Simulation summary

| formula | symmetry | experimental value | method | remark | result |
|---|---|---|---|---|---|
| K4Nb2S11 | Pca21 | a = 13.107, b = 7.471, c = 17.966 Å (293 K, diffraction, on the paper's own axes) | PBE+D3 | - | a 13.079 Å; lattice parameter b 7.382 Å; unit-cell parameter c 17.752 Å |
| zircon-type HoVO4 | - | a = 7.123, c = 6.289 Å (zircon, powder XRD) | LAK | - | a 7.125 Å; unit-cell parameter c 6.319 Å |
| Li2SO4·H2O | P21 | a = 5.448, b = 4.834, c = 8.141 Å (single crystal, 90 K, single-crystal X-ray diffraction, on the paper's own axes) | BEEF-vdW | - | a 5.555 Å; lattice parameter b 4.957 Å; unit-cell parameter c 8.292 Å; crystallographic angle β 107.63 degrees |
| cesium holmium zinc telluride (CsHoZnTe3) | Cmcm | a = 4.376, b = 16.721, c = 11.582 Å (153 K, diffraction, on the paper's own axes) | DFT (r2SCAN) | - | a 4.400 Å; lattice parameter b 17.109 Å; unit-cell parameter c 11.656 Å |
| Tl2CeP2S7 | P21/c | - | r2SCAN0 | - | a 9.575 Å; lattice parameter b 6.758 Å; unit-cell parameter c 20.692 Å; crystallographic angle β 109.07 degrees |
| CaIrO3 | Cmcm | a = 3.135, b = 9.877, c = 7.296 Å (100 K, diffraction, on the paper's own axes) | AM05 | - | a 3.173 Å; lattice parameter b 9.693 Å; unit-cell parameter c 7.251 Å |
| mercury chloride (HgCl2) | Pnma | a = 12.776, b = 5.986, c = 4.333 Å (on the paper's own axes) | r2SCANh | - | a 12.919 Å; lattice parameter b 5.997 Å; unit-cell parameter c 4.382 Å |
| Ba2V4Te3O18 | C2/c | - | DFT-PBE | it relaxed far from the starting structure | a 20.711 Å; lattice parameter b 5.822 Å; unit-cell parameter c 14.862 Å; crystallographic angle β 99.54 degrees |
| anatase (TiO2) | - | a = 3.782, c = 9.502 Å (anatase) | AM05 | - | a 3.769 Å; unit-cell parameter c 9.586 Å |
| holmium nitride (HoN) | Fm-3m | a = 4.865 Å (powder) | PBE+D3 | - | a 4.839 Å |
| Heusler Co2TiAl | - | a = 5.85 Å (L2_1) | r2SCAN+D4 | - | a 5.804 Å |
| Mo2BC | Cmcm | - | BEEF-vdW | - | a 3.108 Å; lattice parameter b 17.489 Å; unit-cell parameter c 3.073 Å |
| SrMg3SiN4 | I41/a | a = 11.495, c = 13.512 Å (293 K, diffraction) | revTPSS | - | a 11.556 Å; unit-cell parameter c 13.602 Å |
| strontium chromium oxide (Sr3Cr2O8) | R-3m | a = 5.572, c = 20.172 Å (trigonal R-3m, 300 K, powder XRD) | PBE+D3 | - | a 5.565 Å; unit-cell parameter c 20.195 Å |
| BaNd2CuO5 | P4/mbm | a = 6.703, c = 5.819 Å (diffraction) | revPBE+D3 | - | a 6.711 Å; unit-cell parameter c 5.841 Å |
| cubic BaF2 | Fm-3m | a = 6.2 Å (cF12) | LAK | - | a 6.226 Å |
| Ti2Ag intermetallic | I4/mmm | a = 2.95 Å (MoSi2 type (C11b)) | hybrid DFT (HSE06) | - | a 2.961 Å; unit-cell parameter c 11.708 Å |
| CeSn3 intermetallic | Pm-3m | a = 4.72 Å (cubic) | PBE+D3 | - | a 4.655 Å |
| tetragonal AgInS2 | - | a = 5.88, c = 11.2 Å (chalcopyrite) | DFT (r2SCAN) | - | a 5.897 Å; unit-cell parameter c 11.328 Å |
| CsCl-type ZrIr | - | a = 3.318 Å (B2) | rVV10 | - | a 3.334 Å |
| chalcanthite (CuSO4·5H2O) | - | a = 5.968, b = 6.096, c = 10.637 Å (single crystal, 100 K, single-crystal X-ray diffraction, on the paper's own axes) | DFT (LDA) | - | a 5.837 Å; lattice parameter b 5.872 Å; unit-cell parameter c 10.429 Å; lattice angle α 77.19 degrees; crystallographic angle β 82.43 degrees; unit-cell parameter γ 72.76 degrees |
| argyrodite-type Ag7AsS6 | - | a = 10.475 Å (diffraction) | vdW-DF2 | - | a 11.050 Å |
| VMoO5 | P4/n | a = 6.608, c = 4.265 Å | r2SCANh | - | a 6.583 Å; unit-cell parameter c 4.335 Å |
| iridarsenite (IrAs2) | - | a = 6.055, b = 6.072, c = 6.159 Å (powder, on the paper's own axes) | DFT (r2SCAN) | - | a 6.091 Å; unit-cell parameter c 6.190 Å; crystallographic angle β 112.92 degrees |